Computed values

Measurements on CsCl (Pm-3m) find a highest zone-centre phonon of 101 cm⁻¹ (film, far-infrared transmission). Calculations on rock salt caesium chloride with PBE (remark: without LO-TO splitting) yield a highest zone-center phonon of 87 cm-1.

With PBEsol, we obtain for FePd2Pt (Pmmm) (+1.6% uniaxial strain along [010], other dimensions held) a mean distance to the nearest neighbour of 2.673 Å, a shortest distance from Pt to its first shell of neighbours of 2.702 Å and a longest distance from Pt to its first shell of neighbours of 2.752 Å.

With PW91, we obtain for InScN2 (P-4m2) a theoretical band gap of 1.3 eV.

Calculations on HgZnSTe (Pmm2) (+1.6% biaxial strain in the (001) plane) with r²SCAN yield a volume of 27 Å³/atom.